First-principles data

| formula | space group | functional | E_form [eV per atom] | expt. |
|---|---|---|---|---|
| Ga2Se5 | I4/m, #87 | r²SCAN+rVV10 | -0.46 | - |
| AlMoZr | Imma, #74 | r2SCAN | -0.36 | - |
| spinel CoFe2O4 | Fd-3m, #227 | r²SCAN+U | -1.59 | formation enthalpy -1089 kJ/mol, or -1.612 eV/atom (298 K, Kubaschewski's thermochemical tables) |
| Ba2O8Si3 | P21/c, #14 | r²SCAN0 | -3.26 | formation enthalpy -1002.5 kcal/mol (298 K) |
| BeNa2O4Si | P21/c, #14 | r2SCAN | -2.68 | - |
| Mg3Hg2Se5 | C2 | r²SCAN+rVV10 | -0.95 | - |
| LiTe4Y3 | I4/mmm, #139 | PBEsol | -1.37 | - |
| BFeLa | I4/mmm, #139 | revTPSS | -0.28 | - |
| Ba3Cl2In2O5 | I4/mmm, #139 | r²SCAN+rVV10 | -2.60 | - |
| Al5FeNi | Cmcm, #63 | r2SCAN | -0.35 | - |
| In2RuSn2 | C2/m, #12 | r²SCAN+rVV10 | -0.05 | - |
| FeV3 | Pm-3n, #223 | PBEsol | -0.20 | - |